formula & space group & case & method & result & observed \\
\hline
tetragonal Ba$_{2}$IrH$_{5}$ & I4mm & - & r²SCAN & density ρ 5.98 g/cm3; atomization energy per atom 3.53 eV/atom & - \\
CsTc3Te3 & P63/m & - & r²SCAN+rVV10 & energy relative to competing phases 24 meV atom⁻¹; Fermi-level density of states 0.30 per eV per atom & - \\
tetragonal Ba$_{3}$Mn$_{2}$Ni$_{4}$P$_{6}$ & I4/mmm & - & r²SCAN & formation energy -0.9 eV/atom & - \\
Li2ReI6 & R32 & - & r²SCAN+rVV10 & average volume per atom 33 Å³/atom & - \\
cubic Sr$_{2}$MnSbO$_{6}$ & Fm$\bar{3}$m & - & r²SCAN & formation energy -2.5 eV/atom & - \\
tetragonal BaSr$_{3}$Nb$_{2}$Mo$_{2}$O$_{12}$ & P$\bar{4}$ & - & r²SCAN+rVV10 & density ρ 6.15 g/cm3; atomization energy per atom 6.36 eV/atom; Fermi-level density of states 0.042 per eV per atom & - \\
rhombohedral MnTcO$_{3}$ & R$\bar{3}$ & double counting: following, kelvin: 600 & PBEsol+DMFT at 600 K & share of the density of states projected onto magnetic ions at the poorer gap edge in dynamical mean-field theory (0 if there is no gap or a wide band sets it) 53 % & - \\
Hg4O2BrF & Cc & - & r²SCAN+rVV10 & average volume per atom 20 Å³/atom & - \\
LuCr2Al4 & I4/mmm & - & r²SCAN & magnetic moment per atom 0.0 μ_B/atom & - \\
monoclinic Na$_{2}$PtS$_{3}$ & C2/m & - & HSEsol & formation energy -0.9 eV/atom & - \\
orthorhombic Ni$_{2}$Al & Pnma & - & r²SCAN & magnetic moment per atom 0.0 μ_B/atom & - \\
cubic AuCd & I2$_{1}$3 & - & r²SCAN & density ρ 13.60 g/cm3; energy relative to competing phases -3 meV atom⁻¹; atomization energy per atom 2.46 eV/atom; Fermi-level density of states 0.25 per eV per atom & AuCd (trigonal, P31m): density = 14.02 g/cm³ (298 K, X-ray density, X-ray diffraction) \\
trigonal LaC$_{9}$ & P$\bar{3}$m1 & - & r²SCAN+rVV10 & average volume per atom 10 Å³/atom & - \\
tetragonal ThOsSi$_{3}$ & I4mm & - & r²SCAN & average volume per atom 18 Å³/atom & - \\
AgFe2OCl5 & Cm & - & r²SCAN+U+rVV10 & average volume per atom 21 Å³/atom & - \\
CsVBr3 & Pm-3m & - & r²SCAN+rVV10 & density ρ 4.70 g/cm3; energy relative to competing phases 80 meV atom⁻¹; atomization energy per atom 3.62 eV/atom & - \\
hexagonal NbMnGa & P$\bar{6}$2m & - & r²SCAN & formation energy -0.3 eV/atom & - \\
tetragonal Ca$_{3}$Be$_{2}$Si$_{2}$B$_{12}$ & I4/mmm & - & r²SCAN & average volume per atom 12 Å³/atom & - \\
cubic ThMgCo$_{4}$ & F$\bar{4}$3m & - & r²SCAN & density ρ 9.14 g/cm3; energy relative to competing phases 73 meV atom⁻¹; atomization energy per atom 4.43 eV/atom; Fermi-level density of states 1.43 per eV per atom & - \\
monoclinic CaY$_{2}$ThTe$_{6}$ & C2/m & - & HSE & calculated energy band gap 1.7 eV & - \\
tetragonal Tc$_{4}$N$_{3}$ & I4/mmm & - & r²SCAN & magnetic moment per atom 0.0 μ_B/atom & - \\
CaNi4Cu & P-6m2 & - & r²SCAN & average volume per atom 14 Å³/atom & - \\
rhombohedral BaSrNCl & R$\bar{3}$m & - & G0W0 from r²SCAN, before the exciton & calculated fundamental gap from G0W0 without electron–hole interaction 2.72 eV & - \\
chalcopyrite-type NaPN$_{2}$ & - & - & AFQMC on the volume (with the RPA's size correction and r²SCAN's curve) & equilibrium volume V$_{0}$ from auxiliary-field QMC 10.73 Å³/atom; auxiliary-field QMC bulk modulus B 145 GPa & volume = 10.78 Å³/atom (diffraction) \\